Simulation summary

We ran PBEsol on TiZrVN3 (#107) and found that its density of states N(E) averaged over approximately E_F ± 0.2 eV is 0.550 states/eV per atom, its arithmetic mean of the Voigt and Reuss shear moduli is 157.0 GPa, its aggregate Young's modulus Y (VRH) is 396.5 GPa, its elastic stiffness c11 is 511.3 GPa, its elastic stiffness c12 is 233.8 GPa and its elastic stiffness c13 is 128.1 GPa. When NbSiC2 (#160) is calculated with PBE, the density of states N(E) averaged over approximately E_F ± 0.2 eV is 0.462 states/eV per atom and the ⟨v_F⟩ is 3.360 10⁵ m/s. We ran AM05 on B2 CdSc (#221) and found that its density of states N(E) averaged over approximately E_F ± 0.2 eV is 1.080 states/eV per atom and its ⟨v_F⟩ is 3.233 10⁵ m/s. When fluorite-type NbH2 (#225) (uniaxial strain ε = -1.2% along [001]) is calculated with PBEsol, the density of states N(E) averaged over approximately E_F ± 0.2 eV is 0.321 states/eV per atom, the ⟨v_F⟩ is 5.553 10⁵ m/s, the directionally averaged bare plasma frequency is 6.066 eV, the bare in-plane plasma frequency ω_p,ab is 6.120 eV, the intraband plasma energy for polarisation parallel to the c axis is 5.955 eV and the orientationally averaged ρλ figure of merit is 7.997 10⁻¹⁶ Ω m². We ran LDA on L12 Al3Sc (at 5 GPa) and found that its density of states N(E) averaged over approximately E_F ± 0.2 eV is 0.279 states/eV per atom and its ⟨v_F⟩ is 8.128 10⁵ m/s. When cubic NbC (ε_biax = +3% in the (001) plane, all other strains zero) is calculated with PBE, the density of states N(E) averaged over approximately E_F ± 0.2 eV is 0.400 states/eV per atom, the ⟨v_F⟩ is 7.588 10⁵ m/s, the directionally averaged bare plasma frequency is 7.107 eV, the bare in-plane plasma frequency ω_p,ab is 7.058 eV, the intraband plasma energy for polarisation parallel to the c axis is 7.205 eV and the orientationally averaged ρλ figure of merit is 7.478 10⁻¹⁶ Ω m². We ran PW91 on WRuN (#129) (with the lattice vectors of ZrWN) and found that its density of states N(E) averaged over approximately E_F ± 0.2 eV is 0.962 states/eV per atom. We ran r²SCAN on hcp Mg (P63/mmc) and found that its density of states N(E) averaged over approximately E_F ± 0.2 eV is 0.336 states/eV per atom, its ⟨v_F⟩ is 10.10 10⁵ m/s, its arithmetic mean of the Voigt and Reuss shear moduli is 22.51 GPa, its aggregate Young's modulus Y (VRH) is 56.80 GPa, its elastic stiffness c11 is 70.01 GPa and its elastic stiffness c12 is 28.11 GPa. In experiments on it, the shear modulus is 17 GPa (298 K, annealed), the Young's modulus is 44 GPa (tensile), the C11 is 59.4 GPa (hcp, single crystal, 300 K, adiabatic) and the C12 is 25.9 GPa (hcp, single crystal, 298 K, adiabatic). When TiS2 (#141) is calculated with revTPSS (remark: doubtful), the density of states N(E) averaged over approximately E_F ± 0.2 eV is 0.184 states/eV per atom. We ran LDA (VWN) on purple plague (AuAl2) (Fm-3m) (at 5 GPa) and found that its density of states N(E) averaged over approximately E_F ± 0.2 eV is 0.298 states/eV per atom and its ⟨v_F⟩ is 10.90 10⁵ m/s. We ran PBEsol+SOC on AlB2-type TaB2 (P6/mmm) and found that its density of states N(E) averaged over approximately E_F ± 0.2 eV is 0.322 states/eV per atom and its ⟨v_F⟩ is 8.714 10⁵ m/s. We ran RPBE on TiN (uniaxial strain ε = +1% along [111]) and found that its density of states N(E) averaged over approximately E_F ± 0.2 eV is 0.448 states/eV per atom, its ⟨v_F⟩ is 6.689 10⁵ m/s, its directionally averaged bare plasma frequency is 7.435 eV, its bare in-plane plasma frequency ω_p,ab is 7.483 eV, its intraband plasma energy for polarisation parallel to the c axis is 7.339 eV and its orientationally averaged ρλ figure of merit is 6.195 10⁻¹⁶ Ω m². Experimentally, unstrained TiN (Fm-3m) has a plasma energy of 7 eV. When IrO2 (P42/mnm) is calculated with r²SCAN, the density of states N(E) averaged over approximately E_F ± 0.2 eV is 0.472 states/eV per atom, the directionally averaged bare plasma frequency is 3.920 eV, the bare in-plane plasma frequency ω_p,ab is 4.248 eV, the intraband plasma energy for polarisation parallel to the c axis is 3.165 eV, the orientationally averaged ρλ figure of merit is 11.96 10⁻¹⁶ Ω m² and the ρλ figure of merit for basal-plane transport is 10.61 10⁻¹⁶ Ω m². We ran PBEsol on hexagonal close-packed Zn and found that its density of states N(E) averaged over approximately E_F ± 0.2 eV is 0.193 states/eV per atom, its ⟨v_F⟩ is 14.62 10⁵ m/s, its directionally averaged bare plasma frequency is 9.211 eV, its bare in-plane plasma frequency ω_p,ab is 8.626 eV, its intraband plasma energy for polarisation parallel to the c axis is 10.28 eV and its orientationally averaged ρλ figure of merit is 9.255 10⁻¹⁶ Ω m². In experiments on it, the plasma energy is 10.01 eV and the plasma energy is 10 eV. We ran SCAN on NbCo2Al (P4/mmm) (on the lattice of NbRu2Al) and found that its density of states N(E) averaged over approximately E_F ± 0.2 eV is 0.458 states/eV per atom, its ⟨v_F⟩ is 3.631 10⁵ m/s, its spin polarisation near the Fermi level is 41.85 % and its largest single-site spin moment (m_max) is 1.385 μ_B. Experiment gives unstrained NbCo2Al (Fm-3m) an ordered moment of 0.67 μB (for Co). When YGa2 (P6/mmm) is calculated with PBEsol, the density of states N(E) averaged over approximately E_F ± 0.2 eV is 0.412 states/eV per atom, the ⟨v_F⟩ is 6.383 10⁵ m/s, the directionally averaged bare plasma frequency is 4.891 eV, the bare in-plane plasma frequency ω_p,ab is 5.151 eV, the intraband plasma energy for polarisation parallel to the c axis is 4.324 eV and the orientationally averaged ρλ figure of merit is 14.32 10⁻¹⁶ Ω m².